DFT results

[PET-OMat-S (machine-learned potential)] MnFe6Pt [No. 25]: bulk modulus B_0 = 111 GPa
[r²SCAN] Cd3Hg2ZnTe6 [No. 156]: bulk modulus B_0 = 41 GPa
[PET-OMAD-S (machine-learned potential)] MgCdZn4Se6 [No. 156]: bulk modulus B_0 = 56 GPa
[SevenNet-0 (machine-learned potential)] Co5AgCu [I4mm]: bulk modulus B_0 = 179 GPa
[MACE-MPA-0 (machine-learned potential)] CoTiF6 [No. 225], lattice fixed to that of MnTiF6: bulk modulus B_0 = 56 GPa
[SevenNet-0 (machine-learned potential)] LaErCu2Si2 [No. 164]: bulk modulus B_0 = 89 GPa
[SevenNet-l3i5 (machine-learned potential)] CoAgNi6 [No. 10]: bulk modulus B_0 = 209 GPa
[r²SCAN] WRu5Si4 [P4/mmm]: bulk modulus B_0 = 292 GPa
[SevenNet-l3i5 (machine-learned potential)] Sr2ScAuO6 [No. 225]: bulk modulus B_0 = 131 GPa
[PET-MAD-S 1.6 (machine-learned potential)] MgCdHg2Te4 [No. 99]: bulk modulus B_0 = 48 GPa
[SevenNet-0 (machine-learned potential)] Hf4NbC3N2 [No. 166]: bulk modulus B_0 = 273 GPa
[GGA-PBEsol] GaSb [F-43m], on the lattice of InSb: bulk modulus B_0 = 19 GPa [experimental value: unstrained GaSb (zincblende, F-43m): bulk modulus 56.3 GPa]
[GGA-PBEsol] CsCaBi [No. 129], under 3 GPa: bulk modulus B_0 = 30 GPa
[rVV10] C4H4I2CdN2 [C2/c]: bulk modulus B_0 = 17 GPa
[SevenNet-l3i5 (machine-learned potential)] Sr2Au3AlSi4 [No. 115]: bulk modulus B_0 = 86 GPa
[MACE-MPA-0 (machine-learned potential)] MnPd3Ni4 [No. 71]: bulk modulus B_0 = 166 GPa
[PET-OMat-S (machine-learned potential)] FeBi2F8 [No. 12]: bulk modulus B_0 = 55 GPa
[PET-OMat-S (machine-learned potential)] WNi4Al3 [I4/mmm]: bulk modulus B_0 = 174 GPa
[GGA-PBEsol] Ti2AuNiCu2In2 [P-4m2]: bulk modulus B_0 = 147 GPa
[PET-OMat-S (machine-learned potential)] Cu6AgAuZn4 [I4/mmm]: bulk modulus B_0 = 118 GPa
[DFT-LDA] ZnSc2O [No. 166]: bulk modulus B_0 = 119 GPa
[PET-MAD-S 1.6 (machine-learned potential)] CaMoO4 [I41/a], at 16 GPa: bulk modulus B_0 = 153 GPa [experimental value: CaMoO4 (I41/a): bulk modulus 82 GPa (high-pressure X-ray diffraction)]
[GGA-PBEsol] Ag3PSe4 [No. 215]: bulk modulus B_0 = 58 GPa
[SevenNet-0 (machine-learned potential)] HfTa3Nb3C7 [No. 160]: bulk modulus B_0 = 295 GPa